Simulation summary

Pd2Si in Fm-3m, cubic; MACE-MPA-0 (machine-learned potential); Debye temperature ΘD from the average sound velocity 306.2 K; vs measured: Pd2Si (P-62m): Debye temperature 337 K (calorimetric, low-temperature specific heat)
Mg2ZnS2Se in Cmc2_1, orthorhombic; hybrid DFT (HSE06); volume per atom 22.9 Å3/atom
AlBNP in P3m1, +0.75% biaxial strain in the (0001) plane; DFT (PBEsol); energy relative to the unstrained structure 1.676 meV/atom; average in-plane stress (tensile positive) 3.159 GPa
Au2Ni4In2BC in I4/mmm, tetragonal; optB86b-vdW; density of states within about 0.2 eV of the Fermi energy 0.416 states/eV per atom
Ta3Ge5As in C2; PET-MAD-S 1.6 (machine-learned potential); lowest Γ-point phonon frequency excluding acoustic modes (imaginary reported as negative) 108.2 cm-1
chalcopyrite MgSiAs2; DFT (PBEsol); volume per atom 23.4 Å3/atom
rhombohedral LaFeO3 in R-3c, rhombohedral, at 7.5 GPa; PBEsol+DMFT; largest lasting magnetic moment of any d shell in the paramagnetic regime 4.591 μ_B; max. d-shell μ_inst 4.628 μ_B
Zn3SeC3 in P-6m2, hexagonal; optB88-vdW; density of states within about 0.2 eV of the Fermi energy 0.384 states/eV per atom
CsRb2Br3 in P-3m1; hybrid DFT (HSE06); theoretical density 3.369 g/cc; average nearest-neighbor distance 3.527 Å; lattice parameter a 5.016 Å; cell parameter along the c axis 12.30 Å; average Br-site bond length (6 nearest neighbors) 3.549 Å
AlB2-type NbB2 in P6/mmm, +3.6% shear strain between [11-20] and [0001]; DFT (PBEsol); density of states within about 0.2 eV of the Fermi energy 0.331 states/eV per atom; Fermi velocity averaged over the Fermi surface 8.290 10⁵ m/s; energy relative to the unstrained structure 8.913 meV/atom; stress in shear 8.613 GPa
Mg2AgInS4 in Cm, monoclinic; DFT (LDA); computed bandgap energy 0.49 eV
Ti4LiCu in Cmmm, orthorhombic; DFT (r2SCAN); lowest Γ-point phonon frequency excluding acoustic modes (imaginary reported as negative) 125.1 cm-1
ScGaZnO4 in R3m, rhombohedral, lattice fixed to that of InGaZnO4; DFT (r2SCAN); average nearest-neighbor distance 1.986 Å; average Sc-site bond length (6 nearest neighbors) 2.162 Å
CaSnO3 in R-3, rhombohedral; DFT (PBEsol); volume per atom 13.4 Å3/atom; vs measured: volume 13.29 Å³/atom (diffraction)
VZrS3Te in P3m1; r2SCAN+D3(BJ); magnetic moment 0.20 μB per atom
MgNi2Al in P4/mmm; PET-OMAD-S (machine-learned potential); bulk modulus 126 GPa
Sn5Ge4Pb3 in Cm, monoclinic; DFT (r2SCAN); lowest Γ-point phonon frequency excluding acoustic modes (imaginary reported as negative) 18.61 cm-1
PdNi5 in P-6m2, hexagonal; OFR2; magnetic moment 0.61 μB per atom
Ir4Bi4SeS3 in R3, rhombohedral; DFT (PBEsol); volume per atom 19.6 Å3/atom
Ti2ZnGa in P4/mmm, tetragonal; DFT (PBEsol) (remark: without LO-TO splitting); top zone-centre optical mode 321 cm-1
NaCl-type GaP; DFT (LDA) (remark: without LO-TO splitting); top zone-centre optical mode 176 cm-1; vs measured: GaP (F-43m): highest zone-centre phonon 364.2 cm⁻¹ (far-infrared ellipsometry)
BaSr2Tl3Sn3H3 in R3, rhombohedral; DFT (r2SCAN); theoretical density 6.774 g/cc; average nearest-neighbor distance 2.418 Å; lattice parameter a 8.221 Å; cell parameter along the c axis 16.14 Å; d_avg (Tl site to first-shell neighbours) 2.029 Å
AlZr6Sn in P-6m2, hexagonal; DFT (r2SCAN); formation enthalpy -0.35 eV per atom
MoIr in P-6m2; DFT (r2SCAN); in-plane ρλ product 6.102 10⁻¹⁶ Ω m²; out-of-plane (c-axis) ρλ product 5.771 10⁻¹⁶ Ω m²